Computed values

- tetragonal Ti5Ge2Bi in I4/mcm: DFT (r2SCAN) Ti 3d orbital occupancy per atom 3.0, mean energy of the filled titanium 3d states measured from the Fermi level -1.31 eV, Ge 4s orbital occupancy per atom 1.4, mean energy of the filled germanium 4s states measured from the Fermi level -9.12 eV, Ge 4p orbital occupancy per atom 3.2, mean energy of the filled germanium 4p states measured from the Fermi level -3.11 eV
- tetragonal Ca2CuO2Cl2 (calcium copper oxychloride) in I4/mmm: DFT (r2SCAN) mean Cu spin moment together with the spin it induces in its surroundings 0.63 μ_B
- hexagonal CeZn5 in P6/mmm: DFT (r2SCAN) V/N 17.4 Å^3/atom; vs experimental value: volume = 18.06 Å³/atom (diffraction)
- triclinic C24H16CoN10Se2 in P-1: r²SCAN+rVV10 net spin moment 0.06 μB/atom
- tetragonal Zr4NiSi in I422: DFT (r2SCAN) imaginary part of the interband dielectric function at 3 eV 12, imaginary part of the interband dielectric function at 5 eV 8.6
- tetragonal TiRuRhSb in I-4m2: DFT (r2SCAN) Ti 3d orbital occupancy per atom 2.8, mean energy of the filled titanium 3d states measured from the Fermi level -2.76 eV, Ru 4d orbital occupancy per atom 7.6, mean energy of the filled ruthenium 4d states measured from the Fermi level -2.74 eV, Rh 4d orbital occupancy per atom 8.4, mean energy of the filled rhodium 4d states measured from the Fermi level -3.29 eV
- orthorhombic MgIrGa4 in Pmma: DFT (r2SCAN) rigidity modulus 41.6 GPa, elastic modulus 109 GPa, Poisson's ratio 0.31, crystallographic density D_x 8.01 g/cc, bulk modulus B 96.7 GPa, A^U 0.33
- hexagonal Ti4GeSiC2 in P-6m2: DFT (r2SCAN) bare plasma frequency ω_pl 4.39 eV, rms band velocity at the Fermi level 4.96 ×10⁵ m/s, ρ·λ 14.1 ×10⁻¹⁶ Ω m², min. plasma freq. 3.32 eV, maximum Drude plasma frequency 4.84 eV, product of bulk resistivity and mean free path (ρ_0λ) along the optimal axis 12.1 ×10⁻¹⁶ Ω m²
- triclinic PaHCl6 in P-1: r²SCAN+rVV10 chlorine 3p band centre (filled states only, valence band top at zero) -1.39 eV
- orthorhombic CaRhZn2Ga in Imm2: DFT (r2SCAN) spectral reflectance R(λ) at 450 nm 51 %, spectral reflectance R(λ) at 550 nm 54 %, spectral reflectance R(λ) at 633 nm 62 %, spectral reflectance R(λ) at 650 nm 64 %
- tetragonal Y4CuZn3 in P4/mmm: DFT (r2SCAN) wavelength of the reflectance dip 400 nm, reflectivity at the dip 44 %
- rhombohedral Ba2Ag5Au12 in R-3m: DFT (r2SCAN) bare plasma frequency ω_pl 4.36 eV, rms band velocity at the Fermi level 7.53 ×10⁵ m/s, ρ·λ 21.0 ×10⁻¹⁶ Ω m², min. plasma freq. 3.73 eV, maximum Drude plasma frequency 5.40 eV, product of bulk resistivity and mean free path (ρ_0λ) along the optimal axis 14.6 ×10⁻¹⁶ Ω m²